Computed values

- Al₃In₃NP₅ (No. 156): N12 volume 20.6 Å³ per atom
- BeAgAuGeO4 (I-4): HISS+SOC volume 11.8 Å³ per atom
- InZn (No. 12): LDA volume 19.3 Å³ per atom
- AuIn (No. 141): r²SCAN volume 20.3 Å³ per atom
- HgInPS (No. 160): PET-MAD-S 1.6 (machine-learned potential) volume 25.8 Å³ per atom
- MoNbS₃Se (No. 156): HSE06+D3(BJ) volume 17.9 Å³ per atom
- BaLaSTe (No. 12): r2SCAN+SOC volume 33.2 Å³ per atom
- CaSnZn (No. 129): PBEsol volume 23.8 Å³ per atom; vs experiment: CaSnZn (P63mc): volume = 23.86 Å³/atom (diffraction)
- Cu2Au2Ag (C2/c): PET-OMat-S (machine-learned potential) volume 15.6 Å³ per atom
- ordered Na₁.₅Li₀.₅Te (No. 115): HSE06 volume 30.1 Å³ per atom
- Ti2TaSi3 (P2/m): HSE06 volume 14.6 Å³ per atom
- CoFeSiTi (No. 216), +1.5% isotropic strain within the (001) plane: r²SCAN volume 11.6 Å³ per atom
- Hf4ZnInN2 (P-6m2): LDA volume 15.4 Å³ per atom
- Ca₂Mg₃Pd₂ (No. 12): HSE06 volume 23.2 Å³ per atom
- H6O2ICl (R3m), -3% biaxial strain in the (0001) plane: r2SCAN+rVV10 volume 13.2 Å³ per atom
- ordered W₀.₅Mo₀.₅SiC₂ (No. 156), +1% strain applied along the [0001] axis: HSE06 volume 11.4 Å³ per atom